We ran OFR2 on cubic calcium zirconate (Pm-3m) and found that its volume is 14 Å^3/atom. When CaZrO3 (Pm-3m) is measured, the volume is 12.99 Å³/atom (diffraction). We ran GGA-PBEsol on Cd2Pb2SSe3 (R3m) and found that its reciprocal of the direction-averaged inverse hole effective mass is 0.383 m₀. When PtNaRbH2 (R3m) is calculated with EV93, the average electronic part of the relative permittivity is 3.558, the direction-averaged n(0) is 1.886 and the birefringence n_∥ − n_⊥ relative to the optic axis is -0.278. We ran GGA-PBEsol on EuLaPo2 (P4/mmm) ([001]–[100] shear strain: +1.5%) and found that its magnetic moment per atom is 1.8 μB per atom. When PtScLaSi2 (I-4m2) is calculated with HSE06, the density of states within about 0.2 eV of the Fermi energy is 0.232 states/eV per atom. We ran MACE-MPA-0 (machine-learned potential) on gold(I) nitride (Pm-3m) and found that its ΔH_f is 0.8 eV per atom. We ran optB88-vdW on L1₂-ordered AgPt3 (uniaxial ε_[110] = +2%, ε_⊥ = 0) (remark: without LO-TO splitting) and found that its highest Γ-point phonon frequency is 188 cm^-1. When NiCoS2 (P-4m2) is calculated with r2SCAN+rVV10 (remark: not the ground state), the volume is 16 Å^3/atom. When Zn3Mg3S2Se4 (Cm) is calculated with HSE06 (remark: without LO-TO splitting), the highest Γ-point phonon frequency is 347 cm^-1. We ran optPBE-vdW on Sb2S2Se (R-3m) (at 4.5 gigapascals) and found that its volume is 24 Å^3/atom. When B4N2PAs (P3m1) is calculated with rSCAN, the ΔH_f is -0.1 eV per atom. We ran r²SCAN on TlAgGeH6 (P312) and found that its density of states within about 0.2 eV of the Fermi energy is 0.069 states/eV per atom.